[DFT (PBEsol)] CaCu5-type Ni5La, +3% equibiaxial strain in (11-20): average volume per atom = 14 Å3/atom; vs lab value: unstrained Ni5La (P6/mmm): volume = 14.42 Å³/atom (diffraction)
[DFT (PBEsol)] IrPdNi2Si4 (Pm): average volume per atom = 13 Å3/atom
[GFN1-xTB (tight binding)] NbWS2Se2 (P3m1): average volume per atom = 18 Å3/atom
[DFT (PBE)] BaPbTiSnO6 (P42/mmc), -0.8% uniaxial strain along [001]: average volume per atom = 13 Å3/atom
[r2SCAN meta-GGA] rutile SnO2, relaxed from the rutile structure: average volume per atom = 12 Å3/atom; vs lab value: volume = 11.91 Å³/atom (diffraction)
[r2SCAN meta-GGA] Nb2YLaO8 (P2), +0.75% equibiaxial strain in (100): average volume per atom = 13 Å3/atom
[DFT (PBEsol)] MoWTaSi6 (Cm): average volume per atom = 14 Å3/atom
[SevenNet-l3i5 (machine-learned potential)] Ga2InLuO6 (P-3m1): average volume per atom = 12 Å3/atom
[DFT (PBE)] Be2Hg2S3Se (P3m1): average volume per atom = 21 Å3/atom
[PET-OMat-S (machine-learned potential)] CuAg2Co (P-6m2): average volume per atom = 15 Å3/atom
[DFT (PBEsol)] SiGe7 (P3m1), -1.5% uniaxial strain along [0001]: average volume per atom = 22 Å3/atom
[MACE-MPA-0 (machine-learned potential)] MoWN2 (C2/m), +1% [010] uniaxial strain: average volume per atom = 10 Å3/atom
[WC] AlN (Fm-3m): average volume per atom = 8 Å3/atom; vs lab value: AlN (P63mc): volume = 10.43 Å³/atom (diffraction)
[PET-OMat-S (machine-learned potential)] NbScBa2O6 (P4/mmm), +3% [110] uniaxial strain: average volume per atom = 15 Å3/atom
[AM05] Ba3SrTa2O9 (P-3m1), +2% biaxial strain in the (11-20) plane: average volume per atom = 16 Å3/atom; vs lab value: unstrained Ba3SrTa2O9 (P63/mmc): volume = 16.34 Å³/atom (diffraction)
[DFT (PBEsol)] NiCoWSi6 (I4mm), pressure: 6 GPa: average volume per atom = 13 Å3/atom
[r2SCAN meta-GGA] WMo3N2 (Pmm2): average volume per atom = 12 Å3/atom
[PET-MAD-S 1.6 (machine-learned potential)] CdPbRb2Cl6 (P4/mmm), pressure: 3 GPa: average volume per atom = 30 Å3/atom
[DFT (PBE)] Nb4Ni4Si7 (I4/mmm): average volume per atom = 13 Å3/atom
[PBE+D3(BJ)] AlBNAs (P-6m2): average volume per atom = 15 Å3/atom
[DFT (PBEsol)] ZrO2 (Pbca): average volume per atom = 13 Å3/atom; vs lab value: ZrO2 (P21/c): volume = 11.73 Å³/atom (298 K, diffraction)
[DFT (PBEsol)] ZnMgO2 (R3m), +2.4% equibiaxial strain in (0001): average volume per atom = 12 Å3/atom
[DFT (PBEsol)] Cs4Ge3S3 (Fmm2), pressure: 1 GPa: average volume per atom = 33 Å3/atom
[DFT (PBE)] Co6FeMn (P4/mmm): average volume per atom = 11 Å3/atom
[DFT (PBEsol)] AgRb2PO4 (P21/m), pressure: 9 GPa: average volume per atom = 14 Å3/atom
[DFT (PBE)] niggliite (SnPt): average volume per atom = 21 Å3/atom; vs lab value: volume = 19.81 Å³/atom (diffraction)
[PBE+D3(BJ)] AlB3Sb4 (P-6m2): average volume per atom = 22 Å3/atom
[DFT-LDA] MgSiN2 (R3m), +3% equibiaxial strain in (0001): average volume per atom = 11 Å3/atom
[DFT (PBE)] Ga6InAlSb8 (F-43m), pressure: 1 GPa: average volume per atom = 30 Å3/atom
[optB88-vdW] Ga4TeSeS2 (P3m1), -2% uniaxial strain along [1-100]: average volume per atom = 25 Å3/atom
[MACE-MPA-0 (machine-learned potential)] CeC3O6H3 (R3m): average volume per atom = 11 Å3/atom; vs lab value: volume = 10.49 Å³/atom (296 K, diffraction)
[DFT (PBE)] TaBiPb2O6 (R-3), +1% [11-20] uniaxial strain: average volume per atom = 16 Å3/atom